First-principles data

## LuHI2 in P63/mmc, no. 194
PET-MAD-S 1.6+D3(BJ) (machine-learned potential) results
mean atomic volume: 24.8 Å3/atom

## NaCrSe2 in P-3m1, at 4.5 GPa
WC results
mean atomic volume: 18.9 Å3/atom
lab value: NaCrSe2 (R-3m) at ambient pressure: volume = 20.50 Å³/atom (300 K, diffraction)

## LaRh2O6 in P-31m, no. 162, ε_biax = -2.4% in the (10-10) plane
MACE-MPA-0 (machine-learned potential) results
mean atomic volume: 13.3 Å3/atom

## SrLaFe2O5 in P4/mmm, no. 123
N12 results
remark: doubtful
mean atomic volume: 12.1 Å3/atom

## Mg4PdHg2 in R-3m, no. 166
MACE-MPA-0 (machine-learned potential) results
mean atomic volume: 21.0 Å3/atom

## SnGe5SeTe5 in Cm, no. 8
PET-OMAD-S (machine-learned potential) results
mean atomic volume: 26.3 Å3/atom

## Sn3Cl4Br2 in P-3m1, no. 164
rev-vdW-DF2 results
mean atomic volume: 31.0 Å3/atom

## Na2SeO4 in Cmcm, no. 63, under uniaxial strain of -0.75% in the [010] direction
PBEsol results
mean atomic volume: 13.9 Å3/atom
lab value: unstrained Na2SeO4 (Fddd): volume = 13.94 Å³/atom (diffraction)

## RhPt2Cu4Ni in I4/mmm, -1% biaxial strain in the (001) plane
r2SCAN results
mean atomic volume: 12.7 Å3/atom

## Ti6Ga2N in Fm-3m
PBEsol results
mean atomic volume: 14.5 Å3/atom

## Zr3Ti2Si3 in Cmcm, no. 63, ε_biax = +0.5% in the (100) plane
PBEsol results
mean atomic volume: 17.5 Å3/atom

## ordered GaSe0.5S0.5 in R3m, no. 160, ε_biax = -1% in the (0001) plane
PET-OMat-S+D3(BJ) (machine-learned potential) results
mean atomic volume: 22.6 Å3/atom

## Al4B3As7 in R3m, no. 160
PET-OMAD-S (machine-learned potential) results
mean atomic volume: 18.9 Å3/atom

## Sn8Si7C in R3m, no. 160
MACE-MPA-0 (machine-learned potential) results
mean atomic volume: 25.9 Å3/atom

## Pd2Cd in P63/mmc
r²SCAN-L results
mean atomic volume: 16.9 Å3/atom

## Ta6ZnAu in P4/mmm
PBEsol results
mean atomic volume: 17.0 Å3/atom

## H8TiN2F6 in P-3m1, no. 164, under 3 GPa
PET-OMat-S+D3(BJ) (machine-learned potential) results
mean atomic volume: 7.8 Å3/atom
lab value: H8TiN2F6 (P-3m1) at ambient pressure: volume = 8.39 Å³/atom (diffraction)

## PtCu3 in P4/nmm, no. 129
PBEsol results
mean atomic volume: 12.3 Å3/atom

## Bi2SbSe4 in Imma, no. 74
PET-OMat-S (machine-learned potential) results
mean atomic volume: 30.2 Å3/atom

## Hf4PbSe8Te2 in P3m1, no. 156
r²SCAN+rVV10 results
mean atomic volume: 26.9 Å3/atom

## Pb3S2Te in P-3m1, P-3m1 order with 33% unlike pairs
r2SCAN results
mean atomic volume: 29.2 Å3/atom

## UCo2Ge2 in P4/mmm
PBEsol results
mean atomic volume: 15.1 Å3/atom
lab value: UCo2Ge2 (I4/mmm): volume = 15.81 Å³/atom (diffraction)

## Hf5Sc2N3 in R-3m, no. 166
PET-MAD-S 1.6 (machine-learned potential) results
mean atomic volume: 16.5 Å3/atom

## Zr2NiBiP in P63/mmc
vdW-DF3-opt2 results
mean atomic volume: 18.9 Å3/atom